Calculated properties

formula; symmetry; case; method; mean atomic volume [A^3/atom]; observed
orthorhombic ordered Hf0.5Ti0.5O2; Pmn2_1; (001) in-plane biaxial strain of +1.5%; PET-OMAD-S (machine-learned potential); 19; -
Na2CrO2; Immm; -; PBE; 14; -
hexagonal Co2NiAl; P-6m2; -; PBE; 12; -
zinc blende indium arsenide; F-43m; under uniaxial strain of -2% in the [001] direction; PET-OMAD-S (machine-learned potential); 28; unstrained InAs (F-43m): volume = 27.79 Å³/atom (diffraction)
trigonal Na2PO8Cl; P3; under uniaxial strain of +1.5% in the [0001] direction; PBEsol; 26; -
tetragonal Ga2PN; P-4m2; at a pressure of 4 GPa; PBEsol; 15; -
TiSi; Cmmm; +3% biaxial strain in the (001) plane; r²SCAN; 15; -
AuCu3-type ScIn3; Pm-3m; -; PBEsol; 22; volume = 22.18 Å³/atom (diffraction)